{"compound": "monoclinic Hg6PbTe8Zn", "space_group": "Pm", "method": "PET-OMAD-S (machine-learned potential)", "remark": "without LO-TO splitting", "highest optical phonon frequency at Γ [1/cm]": 162}
{"compound": "triclinic Al2C6Cl10N2S4", "space_group": "P-1", "method": "HISS", "remark": "doubtful", "electron effective mass [m_0]": 3.03}
{"compound": "tetragonal Cd2GeSe4", "space_group": "I-42m", "method": "DFT-HSE06", "calculated bandgap [eV]": 2.30}
{"compound": "cubic Cu4IrTi", "space_group": "F-43m", "system": "+2.4% biaxial strain parallel to (001), zero out-of-plane strain", "method": "DFT-HSE06", "N(E) within ~0.2 eV of E_F [states/eV per atom]": 0.670, "strain-induced change in total energy [meV atom⁻¹]": 17.92, "average in-plane stress (σ_xx + σ_yy)/2 (tensile > 0) [GPa]": 8.833}
{"compound": "monoclinic AlAsIn2P2", "space_group": "Cm", "system": "using the In2GaP2As cell parameters", "method": "evGW0@r²SCAN", "calculated bandgap [eV]": 1.81}
{"compound": "rhombohedral HgMg4Se2Te3", "space_group": "R3m", "system": "+1.6% axial strain in the [11-20] direction", "method": "AM05", "reciprocal of the direction-averaged inverse hole effective mass [m_0]": 0.275}
{"compound": "Lu2S3", "space_group": "R-3m", "system": "+2% biaxial strain in the (0001) plane, other dimensions held", "method": "HSE06+D3", "calculated E_g^dir [eV]": 3.652, "reciprocal of the direction-averaged inverse hole effective mass [m_0]": 0.846, "strain-induced change in total energy [meV atom⁻¹]": 7.481, "average in-plane stress (σ_xx + σ_yy)/2 (tensile > 0) [GPa]": 2.416}
{"compound": "tetragonal GeO3Ti", "space_group": "I4/m", "method": "SevenNet-0 (machine-learned potential)", "remark": "doubtful: it relaxed to a cell whose proportions differ from the given one's by over 8%; without LO-TO splitting", "highest optical phonon frequency at Γ [1/cm]": 826}
{"compound": "laitakarite (Bi4Se3)", "space_group": "R-3m", "system": "+1.2% axial strain in the [11-20] direction", "method": "r²SCAN+D3(BJ)-ATM", "volume per atom [Å^3/atom]": 30.9, "measured": "unstrained Bi4Se3 (R-3m): volume 30.08 Å³/atom (diffraction)"}
{"compound": "rhombohedral B2CrGaO6", "space_group": "R-3", "system": "+2.25% axial strain in the [0001] direction", "method": "AK13", "remark": "doubtful", "reciprocal of the direction-averaged inverse hole effective mass [m_0]": 3.508}
{"compound": "orthorhombic AsGa5N2P2", "space_group": "Imm2", "system": "-1% axial strain in the [010] direction", "method": "DFT-r2SCAN", "strain-induced change in total energy [meV atom⁻¹]": 0.971, "longitudinal stress in uniaxial tension (+) or compression (−) [GPa]": -1.826}
{"compound": "triclinic C20H14N4", "space_group": "P-1", "system": "at a pressure of 6 GPa", "method": "CAM-B3LYP", "calculated E_g^dir [eV]": 5.209}
{"compound": "orthorhombic Fe2Ni4Pt", "space_group": "Imm2", "method": "PBEsol+DMFT", "largest long-lived d-shell local moment in the paramagnetic state [μ_B]": 2.346, "highest instantaneous on-site magnetic moment of the d electrons [μ_B]": 2.653}
{"compound": "Kr", "space_group": "Fm-3m", "system": "at 1.5 GPa", "method": "HSE06+D3", "calculated bandgap [eV]": 8.80, "measured": "Kr (solid) at ambient pressure: band gap 11.6 eV (between occupied and unoccupied single-particle bands)"}
{"compound": "rhombohedral C3H12AlN", "space_group": "R3m", "system": "+1.2% (11-20) biaxial strain", "method": "DFT (LDA)", "remark": "doubtful", "electron effective mass [m_0]": 1.59}
{"compound": "tetragonal Ba2OSrTl", "space_group": "P4/mmm", "method": "MACE-MPA-0 (machine-learned potential)", "incompressibility [GPa]": 35}